Calculated properties

Within PET-MAD-S 1.6 (machine-learned potential), Al4CuRh [I422] is found to have a volume of 15.1 Å^3/atom.

Within DFT (PBE), NiAs-type ZrTe is found to have a density of states N(E) averaged over approximately EF ± 0.4 eV of 0.453 states/eV per atom.

A sheet of HfZrSn2Se8 was studied in MACE-MPA-0 (machine-learned potential) (remark: doubtful: the cell and its end members may not have kept one structure), where its ΔE_mix vs. isostructural 2D Hf3ZrSe8 and 2D ZrSn3Se8 equals 19.22 meV per atom.

TaYO4 [I-4m2] was studied in DFT (PBE), where its formation energy from the elements equals -3.23 eV/atom. Measurements on TaYO4 (M' monoclinic, P2/c) find a formation enthalpy of -2067 kJ/mol (powder, 298 K, oxide melt solution calorimetry with literature oxide enthalpies).

W3Nb [P4/mmm] was studied in DFT (PBE), where its density of states N(E) averaged over approximately EF ± 0.4 eV equals 0.412 states/eV per atom.

Within MACE-MPA-0 (machine-learned potential), a (1 0 0) slab of R-MnO2 (13.6 Å film) (remark: not the ground state) is found to have an E_surf of 0.86 J/m².

As substituting for Si (site 1 of 2) in Sr3LaSi8 [R32] (1 in 16) was studied in r²SCAN+SOC, where its density of states N(E) averaged over approximately EF ± 0.4 eV equals 0.318 states/eV per atom.

Within DFT (PBE), ordered Cd0.5Zn0.5O [P3m1] is found to have an a-axis length of 3.443 Å, a c lattice constant of 5.702 Å, a theoretical density of 5.951 g/cm3, an average distance from each atom to its closest neighbor of 2.050 Å and a shortest interatomic distance of 1.969 Å.